Computed values

1. rhombohedral ZnIn2S4 (R3m, #160): r2SCAN+rVV10 cell volume per atom 22.7 Å³ per atom; vs lab value: volume = 22.65 Å³/atom (diffraction)